Crystal, Symmetry, Case, Theory, Remark, Result, measured
CuO2, No. 227, -, PBE, "doubtful: the average over energy may be far from the value at the Fermi level itself, and can even change the other way", spin polarization P close to the Fermi level 61.24 %, -
ZrTi2Cr2N5, R3m, +3% uniaxial strain along [0001], PBE, -, spin polarization P close to the Fermi level -22.10 %; stress along the uniaxial loading direction (positive for tension) 9.043 GPa, -
AgRu3Si2, No. 191, -, PBE, -, spin polarization P close to the Fermi level -25.20 %; maximum atom-resolved spin moment 0.634 μ_B, -
CaCo4O8, R-3m, +2% uniaxial strain along [0001], PBE, "doubtful: the average over energy may be far from the value at the Fermi level itself, and can even change the other way", spin polarization P close to the Fermi level -64.10 %, -
GaVO2Se2, No. 187, -, PBE+D3(BJ), -, spin polarization P close to the Fermi level -45.52 %; maximum atom-resolved spin moment 0.415 μ_B, -
Mn2FeNi3, No. 47, applied [010]–[100] shear of +6.75%, PBEsol, -, spin polarization P close to the Fermi level -21.87 %; maximum atom-resolved spin moment 3.266 μ_B; elastic strain energy 19.36 meV per atom; tangential stress 8.000 GPa, -
BaSrTiRuO6, No. 99, "under biaxial strain of -2.25% in the (110) plane, other dimensions fixed", vdW-DF2, doubtful, spin polarization P close to the Fermi level 9.07 %; maximum atom-resolved spin moment 0.239 μ_B, -
CeTi2Sn2Sb, P4mm, on the lattice of CeTi2Ge2Sb, PBE, -, spin polarization P close to the Fermi level 37.71 %; maximum atom-resolved spin moment 0.479 μ_B, -
VMn3O8, No. 166, "uniaxial strain ∥ [11-20]: +2.25%, transverse dimensions constant", PBE+D3(BJ), "doubtful: the average over energy may be far from the value at the Fermi level itself, and can even change the other way", spin polarization P close to the Fermi level 44.69 %, -
Co3Te4, No. 227, -, PW91, doubtful, spin polarization P close to the Fermi level -10.47 %; maximum atom-resolved spin moment 0.329 μ_B, -
magnetite (Fe3O4), -, "under biaxial strain of +1.6% in the (001) plane, other dimensions fixed", PBE, "doubtful: the average over energy may be far from the value at the Fermi level itself, and can even change the other way", spin polarization P close to the Fermi level -72.87 %, -
VTe2, -, ultrathin sheet, PBEsol, -, spin polarization P close to the Fermi level -23.60 %, -
YNi3, No. 221, -, r²SCAN+rVV10, doubtful, spin polarization P close to the Fermi level -70.71 %, -
Mn6FePd, Pm-3, -, PBEsol, not the ground state, spin polarization P close to the Fermi level 14.30 %; maximum atom-resolved spin moment 1.332 μ_B, -
Ta2Cr3NbC6, No. 47, -, PBEsol, -, spin polarization P close to the Fermi level 39.67 %; maximum atom-resolved spin moment 1.895 μ_B, -
Sr2ScReO6, No. 225, biaxially strained by +2.25% in the (001) plane, optB86b-vdW, doubtful, spin polarization P close to the Fermi level 29.33 %; maximum atom-resolved spin moment 0.630 μ_B, -
Ba2SbVO6, P4/mmm, spins ferromagnetic, LDA+U, -, spin polarization P close to the Fermi level 70.25 %; maximum atom-resolved spin moment 1.603 μ_B, -
SrBaRu2O6, No. 225, 8 GPa, AM05, -, spin polarization P close to the Fermi level 5.95 %; maximum atom-resolved spin moment 0.525 μ_B, -
cubic SrRuO3, Pm-3m, -, LDA, -, spin polarization P close to the Fermi level 10.67 %, -
VAl3N, No. 221, lattice fixed to that of VFe3N, PBE, doubtful, spin polarization P close to the Fermi level -67.05 %, -
HfMoWTiO8, Pmmm, +1% biaxial strain in the (100) plane, PBE, -, spin polarization P close to the Fermi level 31.78 %; maximum atom-resolved spin moment 1.339 μ_B; elastic strain energy 2.417 meV per atom; mean in-plane stress σ∥ (positive = tensile) 3.317 GPa, -
Fe2Co3Ag3, P4mm, -1.2% uniaxial strain along [100], PBE, doubtful, spin polarization P close to the Fermi level -52.56 %, -
MnWSb2, P-3m1, -, RPBE, doubtful, spin polarization P close to the Fermi level -52.07 %, -
MnSb, No. 194, -, PBEsol, -, spin polarization P close to the Fermi level -17.83 %; maximum atom-resolved spin moment 2.878 μ_B, "ordered moment 3.3 μB (powder, for Mn, 293 K, form factor extrapolated to H = 0, neutron diffraction)"
CuNi7C2, No. 123, -, LDA, -, spin polarization P close to the Fermi level -14.93 %, -
GdRh, No. 221, 4 GPa, LDA, -, spin polarization P close to the Fermi level -7.13 %; maximum atom-resolved spin moment 6.944 μ_B, -
CoO2, -, "ultrathin sheet, εyy = +3.2%, other strain components zero, y in-plane and ⊥ shortest lattice vector", LDA, doubtful: the smearing may have much effect on the result, spin polarization P close to the Fermi level -55.94 %; maximum atom-resolved spin moment 0.665 μ_B, -
IrRh2Co9, No. 189, -, r2SCAN, -, spin polarization P close to the Fermi level -57.62 %; maximum atom-resolved spin moment 1.973 μ_B, -
SiTiN2F2, No. 65, lattice fixed to that of SiGeN2F2, PBE+D3(BJ), -, spin polarization P close to the Fermi level 4.09 %, -
Li8VO6, No. 148, biaxially strained by +1.5% in the (0001) plane, PBEsol, doubtful, spin polarization P close to the Fermi level 99.68 %, -
SrVO2Se, No. 123, lattice fixed to that of SrNbO2Se, PBEsol, doubtful, spin polarization P close to the Fermi level 92.76 %; maximum atom-resolved spin moment 0.957 μ_B, -
LaVO3, No. 221, lattice fixed to that of NdVO3, PBEsol, doubtful, spin polarization P close to the Fermi level 20.16 %; maximum atom-resolved spin moment 0.448 μ_B, "unstrained LaVO3 (distorted perovskite, Pnma): ordered moment 1.3 μB (for V, neutron scattering)"